Calculated properties

[DFT-HSE06] Hf₂ReCo₃ in P6₃/mmc, #194 (remark: doubtful: it includes the strain energy of another functional's geometry): formation enthalpy = 0.03 eV atom⁻¹
[MACE-MPA-0 (machine-learned potential)] MgBi₄O₈ in P1̄, #2: lowest Γ-point phonon frequency excluding acoustic modes (imaginary reported as negative) = 46.46 cm^-1
[N12-SX] K₃AgH₄ in Imm2, #44: m_e* = 0.67 m_e
[DFT-r2SCAN] ZrTiSn2Se2 in P4mm, at 4 GPa: volumetric change = -3.702 %
[DFT-r2SCAN] InAlN2 in C2/m: mean atomic volume = 10.6 Å^3/atom
[WC] L10 FeNi in P4/mmm: DOS within ~0.2 eV of E_F = 0.642 states/eV per atom, ⟨v_F⟩ = 4.481 10⁵ m/s, spin polarization near the Fermi level = -23.67 %, highest spin moment of any atom = 2.518 μB; vs measured: Fe0.5Ni0.5 (alloy, Fm-3m): ordered moment = 2.6 μB (for Fe, neutron diffraction and magnetometry)
[rMS-RPBEl] Rh₄Fe in R3̄m, #166: magnetic moment = 0.60 μB per atom
[DFT-r2SCAN] Cs2Ca2PAs in P4mm: mean atomic volume = 36.1 Å^3/atom
[GAM] MnIr₃O₈ in R3̄m, #166 (remark: doubtful): reflectance R at λ = 589 nm = 15.57 %, 589 nm refractive index = 1.925, extinction coefficient k at 589 nm = 0.751, 193 nm refractive index = 1.951, extinction coefficient k at 193 nm = 1.784
[DFT-PBEsol] CsSbSeTe in R3m, #160: formation enthalpy = -0.60 eV atom⁻¹
[MS0] CeBr₃ in P6₃/m, #176 (remark: doubtful): hole conductivity effective mass (directional harmonic mean) = 9.304 m_e
[DFT (LDA)] PbCdSe₂ in Pmc2₁, #26: m_e* = 0.49 m_e
[WC] chalcopyrite AgAlSe₂ in I4̄2d, #122, uniaxial [110] strain of -0.8%: theoretical E_g = 1.05 eV; vs measured: unstrained AgAlSe2 (I-42d): band gap = 2.55 eV
[DFT-r2SCAN] Ba2SiO4 in P21/m: m_e* = 0.47 m_e
[DFT (LDA)] Sc₂SbSe in R3̄m, #166, under biaxial strain of -1.2% in the (112̄0) plane: theoretical E_g = 0.00 eV
[DFT-HSE06] Fe₅Pt₄Co in P4/mmm, #123: theoretical E_g = 0.00 eV
[DFT-r2SCAN] Fe₃Co₂Ni₅ in P3m1, #156: magnetic moment = 1.49 μB per atom
[SevenNet-l3i5 (machine-learned potential)] AgAlSTe in C2, #5, C2 ordering: mean atomic volume = 26.1 Å^3/atom
[DFT-PBEsol] palmierite-type Ba₃Nb₂O₈ in R3̄m, #166, under biaxial strain of +0.5% in the (0001) plane: theoretical E_g = 4.53 eV
[DFT-PBEsol] Hf₂MoPb in P4/mmm, #123: formation enthalpy = -0.12 eV atom⁻¹
[SevenNet-l3i5 (machine-learned potential)] Sc3RhRu2Ge3 in Amm2 (remark: without LO-TO splitting): highest optical phonon frequency at Γ = 270 cm^-1
[PET-OMAD-S (machine-learned potential)] In₂AlSbAs₂ in P3̄m1, #164: G_VRH = 24.12 GPa, Hill-averaged Young's modulus = 64.25 GPa, elastic stiffness coefficient c11 = 100.4 GPa, elastic stiffness coefficient c12 = 45.33 GPa, elastic stiffness coefficient c13 = 48.55 GPa, elastic stiffness coefficient c33 = 87.77 GPa
[DFT-PBEsol] LaNiSnSi in Cmcm: formation enthalpy = -0.80 eV atom⁻¹
[PET-OMat-S (machine-learned potential)] SnTe₂ in Pa3̄, #205: G_VRH = 5.55 GPa, Hill-averaged Young's modulus = 15.68 GPa, elastic stiffness coefficient c11 = 37.94 GPa, elastic stiffness coefficient c12 = 26.39 GPa, elastic stiffness coefficient c44 = 5.40 GPa, Poisson's ratio (Voigt–Reuss–Hill average) = 0.414